First-principles data

- Hg2Te2O7 in C2/c: r²SCAN atomic volume 13.7 Å^3/atom [lab value: volume 13.35 Å³/atom (diffraction)]